r2SCAN run on alpha-AuTi finished: lattice constant a = 3.325 Å, lattice constant c = 6.089 Å; vs lab value: a = 3.335, c = 6.028 Å
HSE06 run on S₂Sb, Se at the S position (Se_S) (next to 1 Sb) in a sheet, 1 in 20 (remark: doubtful: the cells may differ in a second way, such as a distortion that only some of them made, so their differences needn't come from the stated change) finished: lattice constant a = 3.986 Å, lattice constant b = 14.01 Å, change in area per atom = 3.292 %
r2SCAN run on Hf6Ga2N (P4/mmm) finished: lattice constant a = 4.360 Å, lattice constant c = 8.576 Å, density = 12.47 g/cm³, mean distance to the nearest neighbour = 2.565 Å, mean distance from Hf to its nearest neighbour = 2.469 Å
PBEsol run on Au₄CuGa₃La₂ (No. 115), Ni at the Au position (Ni_Au) (site 2 of 3), 1 in 16 finished: lattice constant a = 4.417 Å, lattice constant c = 10.18 Å, mean distance from the doped site to its 4 nearest neighbours = 2.419 Å, change in volume per atom = -0.961 %
HSE06 run on Sc2InF7 (Cmmm) finished: lattice constant a = 6.554 Å, lattice constant b = 10.88 Å, lattice constant c = 4.072 Å
r2SCAN run on coloradoite (mercury(II) telluride), Sb at the Hg position (Sb_Hg), 12.5% Sb finished: lattice constant a = 6.665 Å, mean distance from the doped site to its 4 nearest neighbours = 3.003 Å, change in volume per atom = 4.024 %
r2SCAN run on Cd2SSe (Pm), In substituting for Cd (site 1 of 6), 1 in 12 finished: lattice constant a = 7.377 Å, lattice constant b = 4.259 Å, lattice constant c = 10.49 Å, mean distance from the doped site to its 4 nearest neighbours = 2.631 Å, change in volume per atom = 1.436 %
r2SCAN run on PtZn3 (Pm-3m) finished: lattice constant a = 3.823 Å
r2SCAN run on Al₇AsP₃Sb₃ (No. 160), Si at the P position (Si_P) (site 2 of 3), 1 in 9 finished: lattice constant a = 4.093 Å, lattice constant c = 71.18 Å, mean distance from the doped site to its 4 nearest neighbours = 2.448 Å, change in volume per atom = 0.428 %
r2SCAN run on Co₂Fe₄Ni₅Pt₅ (No. 38), Pd at the Pt position (Pd_Pt) (next to 2 Co, 4 Fe, 2 Ni and 4 Pt), 1 in 10 finished: lattice constant a = 3.737 Å, lattice constant b = 7.492 Å, lattice constant c = 14.39 Å, mean distance from the doped site to its 12 nearest neighbours = 2.655 Å, change in volume per atom = -0.155 %
HSE06 run on CaPZn (No. 12) finished: lattice constant a = 9.831 Å, lattice constant b = 4.076 Å, lattice constant c = 6.536 Å, density = 3.524 g/cm³, mean distance to the nearest neighbour = 2.619 Å, β of the conventional cell = 100.9 °
PBEsol run on Os₃Pu₅ (No. 15) finished: lattice constant a = 12.06 Å, lattice constant b = 10.63 Å, lattice constant c = 5.678 Å
HSE06 run on BaCa₂MgO₈Si₂ (No. 147) finished: lattice constant a = 5.437 Å, lattice constant c = 6.812 Å, density = 4.055 g/cm³, mean distance to the nearest neighbour = 1.832 Å, mean distance from Si to its 4 nearest neighbours = 1.633 Å; vs lab value: a = 5.427, c = 6.795 Å (diffraction)
r2SCAN run on AsIn₂Sb (No. 1), Sn at the Sb position (Sn_Sb) (site 1 of 2), 1 in 8 finished: lattice constant a = 4.450 Å, lattice constant b = 7.758 Å, lattice constant c = 7.782 Å, mean distance from the doped site to its 4 nearest neighbours = 2.780 Å, change in volume per atom = -0.241 %
r2SCAN run on Ag₂BaF₂SrTe₂ (No. 99), Pb at the Sr position (Pb_Sr), 1 in 4 finished: lattice constant a = 4.443 Å, lattice constant c = 9.799 Å, mean distance from the doped site to its 4 nearest neighbours = 3.031 Å, change in volume per atom = 1.037 %
r2SCAN run on zinc-blende CdTe (F-43m) finished: lattice constant a = 6.557 Å; vs lab value: a = 6.482 Å (zinc blende)